Calculated properties

Formula; Symmetry; System; Functional; Remark; Result; measured
Be3Cd2S3Se2; Imm2, orthorhombic; -; PET-OMAD-S (machine-learned potential); -; V/N 19.0 Å^3/atom; -
InBSb2; P3m1, trigonal; -; HSE06; -; calculated Eg 0.00 eV; -
Ag3FrS2; P-3m1, trigonal; -; vdW-DF2; doubtful: it relaxed to a cell whose proportions differ from the given one's by over 8%; ΔEf -0.57 eV atom⁻¹; -
Al2CaTe4; I422, tetragonal; -; PBEsol; -; "second-order elastic constant C33 85.90 GPa; second-order elastic constant C44 20.85 GPa; Hill-averaged Poisson ratio 0.275"; -
Cd5BeS3Se3; P3m1; -; MS1; -; calculated Eg 1.23 eV; -
HfCrNaTe4; Cm, monoclinic; -; HISS; -; calculated Eg 0.61 eV; -
HfSSe; C2/m, monoclinic; P = 1.5 GPa; r2SCAN+D3(BJ); -; conduction-band effective mass 0.54 m₀; -
C14H4S12; P-1, triclinic; P = 6 GPa; r2SCAN+D3(BJ); doubtful: the cell isn't fully relaxed; V/N 12.2 Å^3/atom; C14H4S12 (P-1) at ambient pressure: volume 15.67 Å³/atom (292 K, diffraction)
Cs3Cl2Br; P-6m2; +1.6% uniaxial strain along [0001]; PBEsol; -; "softest optical mode frequency at q = 0 (negative if unstable) 34.09 cm⁻¹; mean clamped-ion dielectric constant 2.578; mean long-wavelength refractive index 1.606; Δn (ne − no) 0.039"; -
Sn2SeS3; Pmc21, orthorhombic; -; PET-OMat-S (machine-learned potential); -; V/N 23.9 Å^3/atom; -
Cu6IrNi; P4/mmm, tetragonal; (001)-plane biaxial strain: +2%; PBEsol; -; V/N 11.7 Å^3/atom; -
Al3CuCo3; R3m, rhombohedral; -; GAM; doubtful: it includes the strain energy of another functional's geometry; ΔEf -0.03 eV atom⁻¹; -
SnMn4Sb3; P-6m2, hexagonal; parallel magnetic moments; PBEsol; -; "largest single-site spin moment (m_max) 2.836 μB; density of states within about 0.4 eV of the Fermi energy 0.807 states/eV per atom; spin polarisation of the electronic states near the Fermi level -34.17 %"; -
chalcopyrite-type CuPN2; -; -; PBEsol; -; conduction-band effective mass 0.42 m₀; -
CoIr2Ru; Pmmm, orthorhombic; parallel magnetic moments; BEEF-vdW; -; "density of states within about 0.4 eV of the Fermi energy 1.195 states/eV per atom; spin polarisation of the electronic states near the Fermi level -16.07 %; largest single-site spin moment (m_max) 1.381 μB"; -
Cd3S2Se; R3m, rhombohedral; -; PBEsol; -; "direction-averaged hole mass mh (harmonic mean) 0.249 m₀; arithmetic mean of the Voigt and Reuss shear moduli 16.53 GPa; Hill-averaged Young's modulus 45.27 GPa; second-order elastic constant C11 81.40 GPa; second-order elastic constant C12 49.09 GPa"; -
WN; Pnma; -; PBEsol; -; density of states within about 0.4 eV of the Fermi energy 0.394 states/eV per atom; -
Tl2VSCl5; I4mm; -; HSE12; -; calculated Eg 2.35 eV; -
MoW2Se3Te3; P3m1; at 3 GPa; optB88-vdW; -; density of states within about 0.2 eV of the Fermi energy 0.370 states/eV per atom; -
Pb2SnCd2Se5; I4mm; -; PET-OMat-S (machine-learned potential); -; softest optical mode frequency at q = 0 (negative if unstable) -36.14 cm⁻¹; -
V2TaHfO6; R3, rhombohedral; P = 20 GPa; PBEsol; -; V/N 10.0 Å^3/atom; -
InAg3P2O8; C2/m, monoclinic; +3% (001) biaxial strain, out-of-plane dimension fixed; DSH; -; calculated minimum direct band gap 4.579 eV; -
Mn2CN2O2; C2/m, monoclinic; -; mTASK; -; "density of states within about 0.4 eV of the Fermi energy 0.310 states/eV per atom; largest single-site spin moment (m_max) 3.848 μB"; -
Hf5Ti3Mo6; Pm; -; PBEsol; -; ΔEf 0.04 eV atom⁻¹; -
Al6Cu2CoIr; P3m1, trigonal; +4.5% shear, axes [0001] and [1-100]; PBEsol+DMFT; -; "largest lasting magnetic moment of any d shell in the paramagnetic regime 0.089 μB; largest instantaneous d-electron local moment 1.304 μB; m*/m_band 1.087"; -
NiIrFe4Ge2; P-4m2, tetragonal; -; MACE-MPA-0 (machine-learned potential); "doubtful: it relaxed to a cell whose proportions differ from the given one's by over 8%; without LO-TO splitting"; maximum zone-center phonon frequency (no LO-TO splitting) 241 cm⁻¹; -
Rb2SiAsP; Ima2, orthorhombic; -; PBEsol; -; V/N 30.5 Å^3/atom; -
Y3InAlN5; R3m; on the lattice of Sc3InAlN5; PBEsol; -; conduction-band effective mass 0.37 m₀; -
SnCu2Pd2; C2/m, monoclinic; -; rev-vdW-DF2; doubtful: it includes the strain energy of another functional's geometry; ΔEf -0.25 eV atom⁻¹; -
MnSrSb2; P4/nmm, tetragonal; (001)-plane biaxial strain: -0.75%; HSE06; -; largest single-site spin moment (m_max) 4.435 μB; unstrained MnSrSb2 (orthorhombic Pnma): ordered moment 4 μB (single crystal, for Mn, 80 K, single-crystal neutron diffraction)
Mo3Ta; Fm-3m, cubic; -; r2SCAN; -; V/N 16.2 Å^3/atom; -
Ti3Ru2Cu; I4/mmm; I4/mmm order with 56% unlike pairs; PET-OMAD-S (machine-learned potential); -; ΔEf -0.49 eV atom⁻¹; -